MACE-MPA-0 (machine-learned potential) run on Cd2SSe in R3m, (11-20) surface, 6.3 Å film finished: surface energy σ = 0.31 J m⁻²
DFT-r2SCAN run on wurtzite AsGa (10-10) surface, 14.0 Å film finished: surface energy σ = 0.62 J m⁻²; vs experimental value: AsGa (zinc-blende, F-43m): surface energy 0.86 J/m² ((110) face)
PBE+D3(BJ) run on CSi (10-10) surface in P6_3/mmc, 7.5 Å film (remark: doubtful: it includes the strain energy of another functional's geometry) finished: surface energy σ = 3.62 J m⁻²; vs experimental value: CSi (phase not stated): mean surface energy 2.8 J/m² (ceramic)
DFT-PBEsol run on Pb6S5Se (10-10) surface in P-3m1, 3.6 Å film finished: surface energy σ = 0.48 J m⁻²
EAM (force field) run on Co (111) surface in Fm-3m, 16.2 Å film finished: surface energy σ = 2.33 J m⁻²; vs experimental value: Co (Fm-3m): mean surface energy 1.95 J/m² (solid at melting point)
DFT (LDA) run on R-Nb2O5 (100) surface, 19.3 Å film (remark: doubtful: it includes the strain energy of another functional's geometry) finished: surface energy σ = 0.95 J m⁻²
DFT-PBE run on TiO2 in Pnma, (001) surface, 13.5 Å film (remark: doubtful: it includes the strain energy of another functional's geometry) finished: surface energy σ = 0.65 J m⁻²; vs experimental value: TiO2 (rutile, P42/mnm): mean surface energy 2.2 J/m² (anhydrous surface)
DFT-PBEsol run on As2Ga3Sb (010) surface in Cc, 3.6 Å film finished: surface energy σ = 0.47 J m⁻²
PET-MAD-S 1.6 (machine-learned potential) run on Ir2B3 in C2/m, (100) surface, 15.7 Å film finished: surface energy σ = 1.36 J m⁻²
PW91 run on iron pyrite (FeS2), (001) surface plane, 5.3 Å film (remark: doubtful: it includes the strain energy of another functional's geometry) finished: surface energy σ = 1.05 J m⁻²
MACE-MPA-0 (machine-learned potential) run on HfO2 in P42/nmc, (100) surface, 9.0 Å film finished: surface energy σ = 1.41 J m⁻²
DFT-PBE run on Ge2W (101) surface in I4/mmm, 9.3 Å film finished: surface energy σ = 1.43 J m⁻²
PET-OMAD-S (machine-learned potential) run on N3Nb2Si (10-10) surface in P-3m1, 7.4 Å film finished: surface energy σ = 1.51 J m⁻²
SCC-DFTB (tight binding) run on Ag in R-3m, (0001) surface, 21.8 Å film finished: surface energy σ = 1.10 J m⁻²; vs experimental value: Ag (Fm-3m): mean surface energy 1.14 J/m²
DFT (LDA) run on Al2Co (11-20) surface in P-3m1, 6.9 Å film (remark: doubtful: it includes the strain energy of another functional's geometry) finished: surface energy σ = 1.85 J m⁻²
PBE+D3(BJ) run on AlO4P (001) surface in P2_1, 9.0 Å film (remark: doubtful: it includes the strain energy of another functional's geometry) finished: surface energy σ = 0.95 J m⁻²
rev-vdW-DF2 run on Al2As2GaP (11-20) surface in P3m1, 4.0 Å film (remark: doubtful: it includes the strain energy of another functional's geometry) finished: surface energy σ = 0.73 J m⁻²
DFT-PBEsol run on L12 GaNi3 (111) surface, 8.1 Å film finished: surface energy σ = 1.92 J m⁻²
DFT (LDA) run on InAlP2 in R3m, (11-20) surface, 6.0 Å film finished: surface energy σ = 0.94 J m⁻²
DFT-PBEsol run on FTeY (11-20) surface in R-3m, 6.1 Å film finished: surface energy σ = 0.57 J m⁻²
SCAN run on BaH2 (100) surface in Pnma, 9.9 Å film (remark: doubtful: it includes the strain energy of another functional's geometry) finished: surface energy σ = 0.44 J m⁻²
DFT (LDA) run on Ge2SSe (010) surface in Cm, 7.7 Å film (remark: doubtful: it includes the strain energy of another functional's geometry) finished: surface energy σ = 0.43 J m⁻²
DFT-PBEsol run on CdPbSSe (11-20) surface in R3m, 6.0 Å film finished: surface energy σ = 0.35 J m⁻²
DFT-PBE run on PdAuSn2 in P-3m1, (11-20) surface, 8.5 Å film finished: surface energy σ = 0.78 J m⁻²
DFT-PBE run on FeBC in P63mc, (10-10) surface, 9.4 Å film finished: surface energy σ = 1.91 J m⁻²
vdW-DF-cx run on HfO4Ti (010) surface in Pc, 14.2 Å film (remark: doubtful: it includes the strain energy of another functional's geometry) finished: surface energy σ = 1.25 J m⁻²
PET-OMAD-S (machine-learned potential) run on Hf2Si (101) surface in I4/mcm, 6.0 Å film finished: surface energy σ = 2.16 J m⁻²
PET-OMat-S (machine-learned potential) run on alpha-quartz GeO2 in P3121, (0001) surface, 7.6 Å film finished: surface energy σ = 0.84 J m⁻²
DFT-PBEsol run on Pt (111) surface, 15.9 Å film finished: surface energy σ = 1.88 J m⁻²; vs experimental value: Pt (Fm-3m): mean surface energy 2.49 J/m² (by extrapolating the liquid's surface tension to 0 K)
DFT-r2SCAN run on SrCa2F6 in P-3m1, (10-10) surface, 10.2 Å film finished: surface energy σ = 0.82 J m⁻²
DFT-PBE run on FePd (11-20) surface in R-3m, 8.2 Å film finished: surface energy σ = 1.65 J m⁻²
DFT-PBEsol run on MnP-type PdSi (001) surface, 15.4 Å film (remark: doubtful: it includes the strain energy of another functional's geometry) finished: surface energy σ = 1.79 J m⁻²